r²SCAN run on SrCaSb4 in P-1 finished: lattice constant a = 6.460 Å, lattice constant b = 6.479 Å, lattice constant c = 9.306 Å, density = 5.472 g/cm³, mean distance to the nearest neighbour = 3.049 Å, shortest distance from Ca to its first shell of neighbours = 3.328 Å
optB88-vdW run on N2 Sc1 Zr1 in P4/mmm, -1.5% uniaxial strain along [110] finished: lowest optical phonon at the zone centre (negative if imaginary) = 235.2 cm⁻¹
PET-OMAD-S (machine-learned potential) run on wurtzite gallium phosphide in P6_3mc finished: volume = 20.1 Å³/atom; vs observed: GaP (F-43m): volume 20.24 Å³/atom (diffraction)
vdW-DF3-opt2 run on Mg1 S1 Se4 Zn4 in I-4m2 finished: volume = 22.8 Å³/atom
MACE-MPA-0 (machine-learned potential) run on Au2 Pt1 Zn1 in P4/mmm finished: lowest optical phonon at the zone centre (negative if imaginary) = 69.66 cm⁻¹
PET-OMAD-S (machine-learned potential) run on HfSi3C4 in R3m (remark: without LO-TO splitting) finished: highest zone-center phonon frequency = 901 cm-1
HISS run on SnSi4C in Imm2, at 8 GPa finished: computed band gap = 0.00 eV
r2SCAN0 run on 4H-tin disulfide, at 3 GPa finished: computed smallest direct gap = 3.175 eV; vs observed: SnS2 (CdI2 type, P-3m1) at ambient pressure: smallest direct gap 2.88 eV (single crystal, forbidden direct transitions, optical absorption)